Calculated properties

| Compound | Symmetry | Theory | Average volume per atom [Å³ per atom] | measured |
|---|---|---|---|---|
| cubic cesium calcium tribromide | - | DFT-PBE | 38.4 | - |
| zinc-blende ScN | F-43m | revTPSS | 14.7 | ScN (Fm-3m): volume 10.94 Å³/atom (diffraction) |